Simulation summary

Calculations on Nb2CN in P3m1 with DFT-PBEsol yield a lattice parameter a of 3.264 Å, a unit cell dimension c of 5.784 Å, a density of 6.593 g/cm³, a ⟨dNN⟩ of 2.018 Å, a shortest center-to-vertex distance in the N coordination polyhedron of 2.016 Å and a maximum distance from N to its first-shell neighbors of 2.079 Å. With DFT-PBE, we obtain for MgO6Zn5 in P-4m2, no. 115 a lattice parameter a of 3.278 Å, a unit cell dimension c of 13.80 Å, a density of 5.008 g/cm³ and a ⟨dNN⟩ of 2.000 Å. With DFT-r2SCAN, we obtain for Ge3Y in Cmcm, no. 63 a lattice parameter a of 4.024 Å, a b lattice parameter of 21.10 Å, a unit cell dimension c of 3.897 Å, a density of 6.160 g/cm³, a ⟨dNN⟩ of 2.604 Å and a shortest center-to-vertex distance in the Ge coordination polyhedron of 2.469 Å. With DFT-r2SCAN, we obtain for Pb3HfTi2O9 in Cmmm a lattice parameter a of 5.657 Å, a b lattice parameter of 16.96 Å, a unit cell dimension c of 4.020 Å, a density of 8.955 g/cm³, a ⟨dNN⟩ of 2.099 Å and a shortest center-to-vertex distance in the O coordination polyhedron of 1.914 Å. With PBE+U, we obtain for F9GaNiSr2 in P21, no. 4 a lattice parameter a of 5.598 Å, a b lattice parameter of 7.494 Å, a unit cell dimension c of 8.693 Å and a cell angle beta (conventional cell) of 92.40 deg. With PBE+U, we obtain for Ni4SiO7 in P63 a lattice parameter a of 7.720 Å and a unit cell dimension c of 4.728 Å. With DFT-PBE, we obtain for Al2LaO6Y in R32, no. 155 a lattice parameter a of 5.362 Å, a unit cell dimension c of 13.00 Å, a density of 5.813 g/cm³, a ⟨dNN⟩ of 2.003 Å, a shortest center-to-vertex distance in the La coordination polyhedron of 2.407 Å and a maximum distance from La to its first-shell neighbors of 2.407 Å. With DFT-PBE, we obtain for C2Fe14Ga3Sm2 in C2/m, no. 12 a lattice parameter a of 9.763 Å, a b lattice parameter of 8.649 Å, a unit cell dimension c of 6.517 Å and a cell angle beta (conventional cell) of 98.30 deg. With DFT-PBE, we obtain for Pb4S3Te in P-1, no. 2 a lattice parameter a of 4.344 Å, a b lattice parameter of 7.520 Å, a unit cell dimension c of 7.528 Å, a density of 7.534 g/cm³ and a ⟨dNN⟩ of 3.037 Å. Measurements on BiClO (P4/nmm) at ambient pressure find a = 3.887, c = 7.354 Å (single crystal, single-crystal X-ray diffraction). Measurements on BiClO (tetragonal, P4/nmm) at ambient pressure find a density of 7.72 g/cm³ (298 K). Calculations on bismoclite (BiClO) (under 4 GPa pressure) with PBE+D3(BJ) yield a lattice parameter a of 3.871 Å, a unit cell dimension c of 7.051 Å, a density of 8.186 g/cm³, a ⟨dNN⟩ of 2.549 Å, a shortest center-to-vertex distance in the O coordination polyhedron of 2.314 Å and a maximum distance from O to its first-shell neighbors of 2.314 Å. Calculations on AgCo5Cu2 in Pm, no. 6 with DFT-PBE yield a lattice parameter a of 5.130 Å, a b lattice parameter of 4.151 Å, a unit cell dimension c of 5.201 Å, a density of 9.110 g/cm³, a ⟨dNN⟩ of 2.485 Å and a cell angle beta (conventional cell) of 119.3 deg. With DFT-PBEsol, we obtain for CoCrO4Pt2 in P-1, no. 2 (biaxial ε∥ = +1.6%, (010) plane) a lattice parameter a of 2.874 Å, a b lattice parameter of 4.827 Å, a unit cell dimension c of 6.331 Å, a density of 11.09 g/cm³, a ⟨dNN⟩ of 1.945 Å and a shortest center-to-vertex distance in the Co coordination polyhedron of 1.918 Å. Calculations on GeLi2MnO5 in P4/nmm, no. 129 with PBE+U yield a lattice parameter a of 6.546 Å and a unit cell dimension c of 4.521 Å. With DFT-PBE, we obtain for Zn4S3Se in P3m1 a lattice parameter a of 3.896 Å, a unit cell dimension c of 25.49 Å, a density of 4.328 g/cm³, a ⟨dNN⟩ of 2.368 Å, a shortest center-to-vertex distance in the Zn coordination polyhedron of 2.350 Å and a maximum distance from Zn to its first-shell neighbors of 2.476 Å. With PBE+U, we obtain for FO3SbV in P21/c, no. 14 a lattice parameter a of 5.318 Å, a b lattice parameter of 5.000 Å, a unit cell dimension c of 13.20 Å and a cell angle beta (conventional cell) of 106.1 deg. Calculations on F3Lu in P-3m1, no. 164 with DFT-PBEsol (remark: doubtful) yield a lattice parameter a of 3.808 Å, a unit cell dimension c of 4.204 Å and a ⟨dNN⟩ of 2.174 Å. Calculations on CN4Nb2Ti3 in R3m, no. 160 (+1% axial strain in the [0001] direction) with DFT-PBEsol yield a lattice parameter a of 3.008 Å, a unit cell dimension c of 38.08 Å, a density of 6.635 g/cm³, a ⟨dNN⟩ of 2.139 Å, a shortest center-to-vertex distance in the N coordination polyhedron of 2.096 Å and a maximum distance from N to its first-shell neighbors of 2.199 Å. Calculations on Al3PAs2 in P3m1 with DFT-PBEsol yield a lattice parameter a of 3.967 Å, a unit cell dimension c of 9.718 Å, a density of 3.283 g/cm³, a ⟨dNN⟩ of 2.412 Å, a shortest center-to-vertex distance in the P coordination polyhedron of 2.372 Å and a maximum distance from P to its first-shell neighbors of 2.406 Å. With DFT-r2SCAN, we obtain for LaO7ScSi2 in C2, no. 5 (biaxial ε∥ = +0.8%, (010) plane) a lattice parameter a of 6.997 Å, a b lattice parameter of 8.733 Å, a unit cell dimension c of 4.713 Å, a density of 4.126 g/cm³, a ⟨dNN⟩ of 1.738 Å and a shortest center-to-vertex distance in the O coordination polyhedron of 1.618 Å. Calculations on N3Ti2Zr in Immm, no. 71 with DFT-r2SCAN yield a lattice parameter a of 3.088 Å, a b lattice parameter of 4.383 Å, a unit cell dimension c of 9.274 Å, a density of 6.059 g/cm³ and a ⟨dNN⟩ of 2.136 Å. Calculations on Ge2NiRu2Si in P3m1, no. 156 with DFT-PBEsol yield a lattice parameter a of 4.165 Å, a unit cell dimension c of 5.170 Å, a density of 9.281 g/cm³, a ⟨dNN⟩ of 2.499 Å, a shortest center-to-vertex distance in the Ge coordination polyhedron of 2.481 Å and a maximum distance from Ge to its first-shell neighbors of 3.010 Å. In experiments on Cu2O7P2 (C2/c) at ambient pressure, the density is 4.15 g/cm³. Calculations on beta-Cu2O7P2 (under 6 GPa pressure) with DFT-PBEsol yield a lattice parameter a of 6.711 Å, a b lattice parameter of 8.037 Å, a unit cell dimension c of 4.467 Å, a density of 4.370 g/cm³, a ⟨dNN⟩ of 1.596 Å and a shortest center-to-vertex distance in the O coordination polyhedron of 1.517 Å. Calculations on TiSi7C8 in P3m1 with DFT (LDA) yield a lattice parameter a of 3.083 Å, a unit cell dimension c of 20.37 Å, a density of 3.372 g/cm³, a ⟨dNN⟩ of 1.886 Å, a shortest center-to-vertex distance in the Ti coordination polyhedron of 1.963 Å and a maximum distance from Ti to its first-shell neighbors of 2.043 Å. Calculations on In2O8TaV in Amm2, no. 38 (-2.4% axial strain in the [010] direction) with DFT-PBEsol yield a lattice parameter a of 6.718 Å, a b lattice parameter of 5.760 Å, a unit cell dimension c of 8.783 Å, a density of 5.761 g/cm³, a ⟨dNN⟩ of 1.830 Å and a shortest center-to-vertex distance in the Ta coordination polyhedron of 1.811 Å. Calculations on C2CoCrV in Pnnm, no. 58 with DFT-PBE yield a lattice parameter a of 6.831 Å, a b lattice parameter of 8.626 Å and a unit cell dimension c of 2.960 Å. Calculations on Ta2CN in Pmmm (P4/mmm order) with DFT-PBE yield a lattice parameter a of 3.136 Å, a b lattice parameter of 6.301 Å, a unit cell dimension c of 8.912 Å, a density of 14.63 g/cm³ and a ⟨dNN⟩ of 2.223 Å. With DFT-r2SCAN, we obtain for MoO6Te in P4/mbm, no. 127 (under 20 GPa pressure) a lattice parameter a of 5.005 Å, a unit cell dimension c of 7.378 Å, a density of 5.742 g/cm³, a ⟨dNN⟩ of 1.852 Å, a shortest center-to-vertex distance in the Te coordination polyhedron of 1.844 Å and a maximum distance from Te to its first-shell neighbors of 1.856 Å. Calculations on Al3C3Ti in P63/mmc, no. 194 (biaxial ε∥ = -2%, (0001) plane) with DFT-PBE yield a lattice parameter a of 3.244 Å, a unit cell dimension c of 16.53 Å, a density of 3.635 g/cm³, a ⟨dNN⟩ of 2.013 Å, a shortest center-to-vertex distance in the Al coordination polyhedron of 1.873 Å and a maximum distance from Al to its first-shell neighbors of 2.047 Å. When unstrained AlNi (B2, Pm-3m) is measured, the density is 5.9 g/cm³ (approximate). When unstrained AlNi (Pm-3m) is measured, a = 2.887 Å (298 K). Calculations on B2 AlNi in Pm-3m (+3% biaxial strain in the (111) plane) with DFT-PBE yield a lattice parameter a of 2.939 Å, a density of 5.612 g/cm³, a ⟨dNN⟩ of 2.473 Å, a shortest center-to-vertex distance in the Ni coordination polyhedron of 2.473 Å, a maximum distance from Ni to its first-shell neighbors of 2.569 Å and a strain along the (111) plane normal of -1.307 %. With DFT-PBE, we obtain for AlCr2Sn4Ti4 in Immm, no. 71 a lattice parameter a of 5.656 Å, a b lattice parameter of 8.877 Å and a unit cell dimension c of 16.35 Å. In experiments on InSbSe3 (α, orthorhombic) at ambient pressure, the density is 6.11 g/cm³ (calculated from lattice parameters). With DFT-PBEsol, we obtain for InSbSe3 in R3m, no. 160 (under 4 GPa pressure) a lattice parameter a of 3.971 Å, a unit cell dimension c of 25.13 Å, a density of 6.872 g/cm³, a ⟨dNN⟩ of 2.741 Å, a shortest center-to-vertex distance in the Se coordination polyhedron of 2.706 Å and a maximum distance from Se to its first-shell neighbors of 2.933 Å. With DFT-PBEsol, we obtain for Al4CoRh2Ru in P4mm, no. 99 (biaxial ε∥ = -1.5%, (001) plane) a lattice parameter a of 2.898 Å, a unit cell dimension c of 11.87 Å, a density of 7.890 g/cm³, a ⟨dNN⟩ of 2.511 Å, a shortest center-to-vertex distance in the Co coordination polyhedron of 2.455 Å and a maximum distance from Co to its first-shell neighbors of 2.496 Å.